Calculated properties

SCAN run on Ge2SbScO5 (P3m1) finished: average DOS within approximately ±0.2 eV of the Fermi level = 0.209 states/eV per atom
PBE run on HfTiVN3 (hafnium titanium vanadium nitride) (I4mm) finished: average DOS within approximately ±0.2 eV of the Fermi level = 0.512 states/eV per atom
r²SCAN run on fcc molybdenum finished: average DOS within approximately ±0.2 eV of the Fermi level = 1.219 states/eV per atom, Fermi velocity averaged over the Fermi surface = 5.560 10⁵ m/s
r²SCAN run on In2NP (P3m1), at the lattice parameters of In2NAs finished: average DOS within approximately ±0.2 eV of the Fermi level = 0.122 states/eV per atom
LDA run on CdGeBi2 (I-42d) (remark: doubtful) finished: average DOS within approximately ±0.2 eV of the Fermi level = 0.127 states/eV per atom
MS2 run on TaMoCSi (R3m), (0001)-plane biaxial strain: +1.6%, cell clamped out of plane finished: average DOS within approximately ±0.2 eV of the Fermi level = 0.782 states/eV per atom, Fermi velocity averaged over the Fermi surface = 3.732 10⁵ m/s
r2SCAN+rVV10 run on Pb2BiSbS6 (C2/m) (remark: doubtful) finished: average DOS within approximately ±0.2 eV of the Fermi level = 0.114 states/eV per atom
PBE run on Li2NiAlO4 (lithium nickel aluminum oxide) (C2/m), under biaxial strain of +0.75% in the (001) plane finished: average DOS within approximately ±0.2 eV of the Fermi level = 0.222 states/eV per atom, spin polarization ratio near the Fermi energy = 99.99 %, largest local magnetic moment (spin contribution) = 0.771 μB
PBEsol run on tetragonal perovskite SRO (I4/mcm), under biaxial strain of -1.6% in the (100) plane finished: average DOS within approximately ±0.2 eV of the Fermi level = 0.559 states/eV per atom, spin polarization ratio near the Fermi energy = -20.02 %, largest local magnetic moment (spin contribution) = 1.139 μB; vs lab value: unstrained SrRuO3 (Pnma): ordered moment = 1.4 μB (for Ru, neutron powder diffraction)
PBEsol run on W3GeSi5 (Fmm2), under biaxial strain of +4.5% in the (001) plane (remark: doubtful: the average over energy may be far from the value at the Fermi level itself, and can even change the other way) finished: average DOS within approximately ±0.2 eV of the Fermi level = 0.109 states/eV per atom
PBEsol run on ordered In0.5Al0.5As0.5Sb0.5 (R3m) (remark: doubtful) finished: average DOS within approximately ±0.2 eV of the Fermi level = 0.041 states/eV per atom
PBEsol run on Zr3CN2 (P-3m1), +2.25% uniaxial deformation along [1-100], cell otherwise fixed finished: average DOS within approximately ±0.2 eV of the Fermi level = 0.301 states/eV per atom, strain energy = 8.548 meV per atom, applied uniaxial stress (σ > 0 for tension) = 10.04 GPa